## VNb3Te8 (P-6m2)
r²SCAN+rVV10 results
magnetic moment per atom: 0.30 Bohr magnetons per atom

## alpha-diplatinum silicide, +1.2% biaxial strain in the (100) plane
r²SCAN results
average DOS within approximately ±0.2 eV of the Fermi level: 0.233 states/eV per atom
mean Fermi speed: 11.44 10⁵ m/s
energy relative to the unstrained structure: 3.439 meV per atom
half-trace of the in-plane stress tensor (compression negative): 2.824 GPa

## Sc5Sb4Se (I4/m)
HSE results
atomic volume: 24.2 Å³ per atom

## GaSc2Y3N6 (Pmm2)
GGA-PBEsol results
remark: doubtful: the gap is so narrow that the bands may be inverted
hole effective mass (harmonic mean over directions): 0.325 m0

## Cu2GeSSe2 (Cmc21), +1.12% shear strain between [100] and [010]
r²SCAN0 results
theoretical E_gap: 1.98 eV

## LiCN (Cc), at 0.5 GPa
r²SCAN results
atomic volume: 13.8 Å³ per atom
measured: LiCN (Pnma) at ambient pressure: volume 17.69 Å³/atom (diffraction)

## TiHf2GeO8 (Cmmm)
r²SCAN results
polycrystalline transverse sound velocity: 3.992 km s⁻¹
Debye temperature (elastic): 593.1 K

## SnMn4Sb3 (P-6m2), spins parallel
GGA-PBEsol results
atomic volume: 18.7 Å³ per atom

## Pb7SnS6Se2 (C2/m)
HSE results
lattice parameter along the a axis: 14.07 angstrom
lattice parameter b: 4.239 angstrom
lattice constant c: 14.70 angstrom
volumetric mass density: 7.382 g/cc
avg. NN distance rNN: 2.966 angstrom
angle β between the conventional lattice vectors a and c: 100.1 degrees

## CoPt3 (Pm-3m), +1.5% uniaxial strain along [110]
r²SCAN results
average DOS within approximately ±0.2 eV of the Fermi level: 0.778 states/eV per atom
mean Fermi speed: 4.183 10⁵ m/s
degree of spin polarisation around EF: -11.94 %
largest atomic spin magnetic moment: 2.283 μ_B
energy relative to the unstrained structure: -64.60 meV per atom
uniaxial stress (+ tensile, − compressive): 3.762 GPa
measured: unstrained CoPt3 (Pm-3m): ordered moment 1.64 μB (for Co, polarized neutron diffraction)

## SnAl2ZnN4 (Pm), -1% biaxial strain in the (001) plane
r²SCAN results
lattice parameter along the a axis: 5.230 angstrom
lattice parameter b: 3.204 angstrom
lattice constant c: 5.620 angstrom
volumetric mass density: 5.184 g/cc
avg. NN distance rNN: 1.911 angstrom
minimum distance from Al to its nearest neighbors: 1.856 angstrom

## FePS4 (C2/m)
r²SCAN+rVV10 results
formation energy per atom: -0.41 eV atom⁻¹

## Ni2SrBa3As2O12 (P-4m2)
r²SCAN+rVV10 results
remark: doubtful: a missing or small moment may come from starting with too little spin, or none
average DOS within approximately ±0.4 eV of the Fermi level: 0.333 states/eV per atom

## Fe6GaSn (P-6m2)
SevenNet-l3i5 (machine-learned potential) results
remark: without LO-TO splitting
highest Γ-point phonon frequency: 236 cm-1

## PdZrHfS6 (P1), -2% biaxial strain in the (010) plane
HLE16 results
remark: doubtful
hole effective mass (harmonic mean over directions): 1.310 m0

## GaIn2As3 (C2/m), at 3 GPa
r²SCAN results
average DOS within approximately ±0.4 eV of the Fermi level: 0.281 states/eV per atom

## Al2AgSe4 (P-42m)
AM05 results
atomic volume: 25.0 Å³ per atom

## Cd2AsN3 (Cmc21), on the lattice of Mg2AsN3
vdW-DF-C09 results
theoretical E_gap: 1.15 eV

## Cu2O (cuprous oxide) (Fm-3m)
HSE results
atomic volume: 11.2 Å³ per atom
measured: Cu2O (Pn-3m): volume 12.96 Å³/atom (diffraction)

## Pt3Mn2Fe (P3m1)
r²SCAN results
remark: not the ground state; doubtful: it includes the strain energy of another functional's geometry
formation energy per atom: -0.27 eV atom⁻¹

## MoCo3Si4 (R3)
GFN1-xTB (tight binding) results
shear modulus (VRH average): 22.23 GPa
Young's modulus (Voigt–Reuss–Hill average): 63.36 GPa
second-order elastic constant C11: 185.4 GPa
second-order elastic constant C12: 136.9 GPa
second-order elastic constant C13: 115.7 GPa
second-order elastic constant C33: 172.1 GPa

## Ir3Pt2Al5 (P4/mmm), -1% biaxial strain in the (001) plane
vdW-DF-C09 results
average DOS within approximately ±0.2 eV of the Fermi level: 0.240 states/eV per atom

## ScCd2LiTe4 (I-42m)
HSE results
remark: doubtful
hole effective mass (harmonic mean over directions): 0.756 m0

## BaHfN2 (P4/nmm)
r²SCAN results
remark: doubtful
electron effective mass: 0.32 m0

## C48H20Cl4 (P-1), at 2 GPa
HSE06+D3(BJ) results
remark: doubtful: the cell isn't fully relaxed; without LO-TO splitting
highest Γ-point phonon frequency: 3322 cm-1

## Al2Pt2CoCrTi2 (Pmmm)
GGA-PBEsol results
lattice parameter along the a axis: 4.156 angstrom
lattice parameter b: 4.277 angstrom
lattice constant c: 6.107 angstrom
volumetric mass density: 9.955 g/cc
avg. NN distance rNN: 2.569 angstrom
minimum distance from Al to its nearest neighbors: 2.563 angstrom

## Sb2SeS2, two-dimensional (2D) nanosheet
GGA-PBEsol results
E_vac − E_VBM: 5.19 eV

## CuEuSF (P4/nmm), +2% uniaxial strain along [001], other dimensions held
GGA-PBEsol results
largest atomic spin magnetic moment: 6.619 μ_B
energy relative to the unstrained structure: 1.797 meV per atom
uniaxial stress (+ tensile, − compressive): 2.260 GPa

## Ru2Ge3 (R-3c), +0.5% biaxial strain in the (10-10) plane
PBEsol+DMFT results
largest lasting magnetic moment of any d shell in the paramagnetic regime: 0.040 μ_B
maximum short-time (τ = 0) d-shell moment: 1.420 μ_B

## Fe4RuV5 (P4/mmm)
GGA-PBEsol results
formation energy per atom: -0.18 eV atom⁻¹

## CsGeBiCl6 (P312)
PET-OMAD-S (machine-learned potential) results
formation energy per atom: -1.22 eV atom⁻¹

## Mg2CdS2Se (R3m)
r²SCAN-L results
theoretical minimum vertical band gap: 1.913 eV